Computed values

Experiment gives In2O3 (R-3c) a formation enthalpy of -925.92 kJ/mol (α, 298 K). At the r2SCAN+U level, corundum-type In2O3 shows an E_form of -1.92 eV atom⁻¹.

At the hybrid DFT (HSE06) level, HfVF6 [R-3] shows a theoretical min. direct gap of 4.08 eV.

According to r2SCAN+U, CsCr3O8 [P-3m1, trigonal] has a magnetic moment of 0.00 μB/atom.

At the DFT (r2SCAN) level, Sr4Tc5O15 [R-3m] shows an E_form of -2.27 eV atom⁻¹.

According to DFT (r2SCAN), NbTc2Sb [Fm-3m, cubic] has an E_form of -0.26 eV atom⁻¹.

At the DFT (r2SCAN) level, Co7Si [Im-3m, cubic] shows a maximum local magnetic moment of 2.09 Bohr magnetons, a saturation magnetization of 1.71 T, a spin polarization ratio at the Fermi energy (absolute value) of 57 % and an energy by which FM order is favored over the best competing order of 128 meV per magnetic atom.

According to DFT (r2SCAN), Co8Sn [R-3, rhombohedral] has a magnetic moment of 1.67 μB/atom.

At the r2SCAN+rVV10 level, Cs2NaEuF6 [Fm-3m, cubic] shows an E_form of -3.45 eV atom⁻¹.

At the DFT (r2SCAN) level, Sr2MnOS3 [P21, monoclinic] shows a theoretical density of 3.68 g/cm^3 and an E_coh per atom of 4.64 eV atom⁻¹.

At the DFT (r2SCAN) level, CsCrAs [P4/nmm, tetragonal] shows a theoretical density of 4.89 g/cm^3, an energy above the convex hull of competing phases of 28 meV/atom, an E_coh per atom of 2.76 eV atom⁻¹ and a density of states at the Fermi level of 0.36 per eV per atom.

In experiments on CaCN2 (R-3m), the volume is 14.54 Å³/atom (diffraction). According to DFT (r2SCAN), CaCN2 [Pnnm] has a volume of 13.8 Å^3/atom.

According to PBEsol+DMFT at 600 K with a fixed double counting, La2MnGa10 [I4/mmm, tetragonal] (double counting: fixed, bands: pbesol, kelvin: 600) has a magnetic-ion contribution to the states at the poorer edge of the DMFT gap (0 if there is no gap or a wide band sets it) of 0.00 %.

According to r2SCAN+rVV10, Sc7Zr2S11 [P-1] has a mean Li half-cell voltage on discharge to 0.05 V of 0.29 V, a specific capacity Q for Li at potentials ≥ 0.05 V of 694 mAh/g and a relative volume change upon reaction with lithium down to 0.05 V of 89 %.

According to DFT (r2SCAN), ScNbTcIn [F-43m, cubic] has an E_form of -0.20 eV atom⁻¹.

At the DFT (r2SCAN) level, SrRu2SiBi2 [P-1, triclinic] shows a volume of 25.1 Å^3/atom.

At the DFT (r2SCAN) level, the (301) surface of CeSiC2 [I-42d] shows an E_vac − E_F of 2.92 eV.

According to r2SCAN+rVV10, Bi2NiS5 [C2/m, monoclinic] has a maximum local magnetic moment of 1.35 Bohr magnetons, a saturation magnetization of 0.00 T and an energy by which FM order is favored over the best competing order of -25 meV per magnetic atom.

At the DFT (r2SCAN) level, La2ScN3 [P-3m1] shows a theoretical density of 6.28 g/cm^3, an energy above the convex hull of competing phases of 178 meV/atom and an E_coh per atom of 5.94 eV atom⁻¹.

According to evGW0, Ba3BiAs [Pnma, orthorhombic] has a theoretical energy band gap of 1.45 eV.

According to DFT (r2SCAN), Sr2YSnN3 [P-4m2, tetragonal] has an E_form of -0.94 eV atom⁻¹.

According to r2SCANh, Fe3ScO6 [C2/c, monoclinic] has a theoretical min. direct gap of 2.99 eV, a theoretical density of 4.59 g/cm^3 and an energy above the convex hull of competing phases of 61 meV/atom.

At the DFT (r2SCAN) level, Y2Cr2C3 [C2/m, monoclinic] shows a theoretical density of 5.44 g/cm^3, an energy above the convex hull of competing phases of 27 meV/atom, an E_coh per atom of 5.76 eV atom⁻¹ and a density of states at the Fermi level of 0.33 per eV per atom.

According to DFT (PBEsol), ordered Zr0.5Ti0.5Mn2 [F-43m, cubic] has a theoretical density of 7.60 g/cm^3, an energy above the convex hull of competing phases of 23 meV/atom and a density of states at the Fermi level of 1.03 per eV per atom.

According to r2SCAN+rVV10, Mn2Zn3Sb4 [P21, monoclinic] has a theoretical density of 6.67 g/cm^3, an energy above the convex hull of competing phases of 77 meV/atom, an E_coh per atom of 2.63 eV atom⁻¹ and a density of states at the Fermi level of 0.24 per eV per atom.

According to r2SCAN+U+rVV10, FeSbO3 [R-3, rhombohedral] has a volume of 15.0 Å^3/atom.

At the DFT (r2SCAN) level, Li5BO4 [Pmmn] shows a theoretical density of 2.29 g/cm^3, an energy above the convex hull of competing phases of 50 meV/atom and an E_coh per atom of 4.78 eV atom⁻¹.

According to DFT (r2SCAN), zinc-blende NiN has a maximum local magnetic moment of 0.42 Bohr magnetons, a saturation magnetization of 0.00 T, a spin polarization ratio at the Fermi energy (absolute value) of 0.00 % and an energy by which FM order is favored over the best competing order of -4.4 meV per magnetic atom.

At the DFT (r2SCAN) level, ZnZrO3 [R-3, rhombohedral] shows a theoretical density of 5.83 g/cm^3, an energy above the convex hull of competing phases of 126 meV/atom and an E_coh per atom of 5.91 eV atom⁻¹.

At the r2SCAN+rVV10 level, Ti2OSe2 [P4/mmm, tetragonal] shows a maximum local magnetic moment of 0.44 Bohr magnetons, a saturation magnetization of 0.00 T and an energy by which FM order is favored over the best competing order of -58 meV per magnetic atom.

According to r2SCAN+rVV10, Nb2Ni3P4 [P-3m1, trigonal] has an E_form of -0.74 eV atom⁻¹.

According to r2SCAN+rVV10, FeCuAsI [P21/c] has an E_form of -0.11 eV atom⁻¹.

According to r2SCAN+U, Co2Fe6V3O16(PO4) [C2] has an E_form of -1.94 eV atom⁻¹.